According to r2SCAN+rVV10, AuCu3-type PrSn₃ has a ΔEf of -0.54 eV atom⁻¹. When it is measured, the formation enthalpy is -55.94 kcal/mol (AuCu3 type, 298 K, DTA).
According to r2SCAN meta-GGA, interstitial Ni in orthorhombic ScNiP [Pnma] (remark: with the framework broken) has a binding energy Eb of one inserted Ni atom of -2.64 eV.
According to RPA, on RPBE's structures, the (001) surface of tetragonal ThSbSe [P4/nmm] (sites: 1) has an E_ads(N) from the RPA of 0.55 eV.
At the r2SCAN meta-GGA level, the (001) surface of KGdMo2O8 [P-1] shows an ionization potential of 6.04 eV.
At the r2SCAN+rVV10 level, a neutral missing Al atom in tetragonal Al₂GeTe [I4̄2d] shows a ΔM_tot per vacancy of 1 μ_B.
At the r2SCAN meta-GGA level, hexagonal Os₇B₃ [P6₃mc] shows a surface energy γ of the lowest-energy face in its most stable termination at the boron-rich limit of 2.54 J m-2 and a Φ (lowest-energy face, lowest-energy termination, B-rich limit) of 4.98 eV.
At the band alignment in G0W0 (on r2SCAN's bands) level, the (001) surface of tetragonal strontium stannate [I4/mcm] (remark: from the mean of two faces 1.5 eV apart; about 1.7 eV more on a face of like energy; the crystal distorts in a learned potential) shows an IP (G0W0, most stable surface) of 6.59 eV and an EA (G0W0) of 2.43 eV. In experiments on SrSnO3 (Pnma), the ionisation energy is 7.923 eV (film, 11 nm, in situ UPS).
According to r2SCAN meta-GGA, tetragonal Pd₃CuZn₄ [P4/mmm] has a density of 9.86 g/cm^3, a decomposition energy ΔEd (compound minus competing phases) of 12 meV/atom, a cohesion energy of 3.22 eV atom⁻¹ and a DOS at the Fermi level of 0.26 per eV per atom.
According to r2SCAN meta-GGA, the (011) surface of FeNiCuGe2 [Pmma] has a surface energy of 1.48 J m-2.
According to r2SCAN meta-GGA, orthorhombic V₃W₂O₁₂ [Pbcn] has a ΔEf of -2.42 eV atom⁻¹.
According to r2SCAN meta-GGA, orthorhombic PrNiSi₂ [Cmcm] (remark: 4f moments left out) has a net magnetization of 0.00 μ_B/atom.
At the r2SCAN meta-GGA level, monoclinic NbSbO₅ [C2/c] shows a B0 of 203 GPa.